{"compound": "tetragonal lead oxide PbO", "space_group": "P4/nmm, No. 129", "method": "DFT (LDA)", "remark": "doubtful: it includes the strain energy of another functional's geometry", "formation enthalpy [eV atom⁻¹]": -1.19, "experiment": "formation enthalpy -219.2 kJ/mol (red form)"}
{"compound": "orthorhombic zirconium titanium oxide ZrTiO4", "space_group": "Pmma, No. 51", "system": "(100) surface plane, 7.8 Å film", "method": "r²SCAN0", "calculated band-gap energy [eV]": 5.09, "experiment": "bulk ZrTiO4 (alloy, Pbcn): band gap 3.65 eV (diffuse reflectance at room temperature)"}
{"compound": "cubic intermetallic CoCu3", "space_group": "Pm-3m, No. 221", "method": "EAM (force field)", "B0 [GPa]": 129}
{"compound": "Si3Ge2Sn", "space_group": "P3m1", "system": "(11-20) surface, 6.1 Å film, hydrogen-capped", "method": "DFT-PBE", "E_vac − E_CBM [eV]": 3.31}
{"compound": "In2Ga2Se3Te", "space_group": "P3m1", "system": "As substituting for Se (site 1 of 3), 1 in 12", "method": "MACE-MPA-0+D3(BJ) (machine-learned potential)", "substitution energy [eV]": 1.26}
{"compound": "orthorhombic barium strontium cadmium oxide Ba4SrCdO6", "space_group": "Pmmm, No. 47", "method": "DFT-PBEsol", "remark": "doubtful: the cell and its end members may not have kept one structure", "E_mix (ref. Sr5CdO6 and Ba5CdO6, both Pmmm) [meV per atom]": 1.976}
{"compound": "monoclinic niobium tungsten sulfide NbWS4", "space_group": "Cm, No. 8", "method": "PBE+D3(BJ)", "lattice parameter a [Å]": 11.92, "cell length b [Å]": 3.230, "unit-cell edge length c [Å]": 5.611, "D_calc [g/cm³]": 6.308, "average nearest-neighbor distance [Å]": 2.417, "conventional-cell β [°]": 99.18}
{"compound": "Y2O3", "space_group": "P-421c", "system": "(001) surface, 11.7 Å film", "method": "optB88-vdW", "ionization energy [eV]": 4.09}